First-principles data

Ca9Pb3O2 (space group P-3m1) by r²SCAN → average volume per atom 25.3 Å³ per atom
BiZrRuO₆ (space group P312) by r²SCAN → average volume per atom 13.5 Å³ per atom
SrCdB2O5 (space group C2/c) by r²SCANh → average volume per atom 11.8 Å³ per atom; vs experiment: volume = 11.88 Å³/atom (296 K, diffraction)
Ca₂Al₃Ge (space group Cm) by r²SCAN → average volume per atom 22.0 Å³ per atom
TiNb2C (space group Cmmm) by r²SCAN → average volume per atom 15.1 Å³ per atom
Ti₂Si₂O₇ (space group C2/m) by r²SCANh → average volume per atom 11.0 Å³ per atom
La₃Ga₃Al (space group C2/m) by r²SCAN+rVV10 → average volume per atom 25.7 Å³ per atom
CaFeF₅ (space group P2₁/c) by r²SCAN+U → average volume per atom 14.2 Å³ per atom; vs experiment: volume = 14.11 Å³/atom (diffraction)
C15 HfCo₂ (space group Fd-3m) by r²SCAN → average volume per atom 13.6 Å³ per atom; vs experiment: volume = 13.68 Å³/atom (diffraction)
Sc10As3Te3 (space group P-62m) by GGA-PBEsol → average volume per atom 20.3 Å³ per atom
AgZn2AlSe4 (space group I-4) by r²SCAN+rVV10 → average volume per atom 23.4 Å³ per atom
DyCo2Ge2 (space group I4/mmm) by GGA-PBEsol → average volume per atom 15.2 Å³ per atom
SrSn₃Te₄ (space group R-3m) by r²SCAN+rVV10 → average volume per atom 33.3 Å³ per atom
LaMo₅O₈ (space group P2₁/c) by r²SCAN → average volume per atom 11.6 Å³ per atom
MoAl₁₂ (space group Im-3) by GGA-PBEsol → average volume per atom 16.4 Å³ per atom
Li₄Zn₃Ga (space group P-4m2) by r²SCAN → average volume per atom 14.2 Å³ per atom